## Y2MnZrS6 (space group R3, no. 146), (10-10) in-plane biaxial strain of +1.6%, no out-of-plane cell relaxation
DFT-r2SCAN results
total magnetic moment per atom: 0.5 μB/atom

## HfVO4 (space group C2/m, no. 12), (001) plane strained biaxially by +1.6%
mBEEF results
total magnetic moment per atom: 0.2 μB/atom

## ZrTaCoSi2 (space group I-4m2, no. 119)
DFT-r2SCAN results
total magnetic moment per atom: 0.4 μB/atom

## Fe5Ge (space group P4/mmm, no. 123)
r2SCAN+rVV10 results
total magnetic moment per atom: 2.1 μB/atom

## HfFe4Al8 (space group I4/mmm), at 10 GPa
TASK results
total magnetic moment per atom: 0.5 μB/atom

## SrFeBi2O6 (space group R3, no. 146), ++− spin pattern
DFT-PBEsol results
total magnetic moment per atom: 0.1 μB/atom

## Fe5CoPd2Ni2 (space group P4/mmm, no. 123), (001) in-plane biaxial strain of +2%, no out-of-plane cell relaxation
DFT-PBEsol results
total magnetic moment per atom: 1.8 μB/atom

## Mn3CoNi4 (space group I4/mmm)
DFT-PBEsol results
total magnetic moment per atom: 0.8 μB/atom

## L10 PtFe (space group P4/mmm, no. 123), (001) plane strained biaxially by -0.8%
r2SCAN+rVV10 results
remark: not the ground state
total magnetic moment per atom: 0.0 μB/atom
measured: unstrained PtFe (P4/mmm): net moment = 1.7 μB/atom

## CeSF (space group P4/nmm, no. 129)
OFR2 results
total magnetic moment per atom: 0.3 μB/atom

## Sr2NiTeO6 (space group Immm, no. 71), ↑↑ spin arrangement
BEEF-vdW results
total magnetic moment per atom: 0.2 μB/atom

## MnN (space group I4/mmm, no. 139), (100) in-plane biaxial strain of +2%, no out-of-plane cell relaxation
DFT-PBEsol results
total magnetic moment per atom: 0.0 μB/atom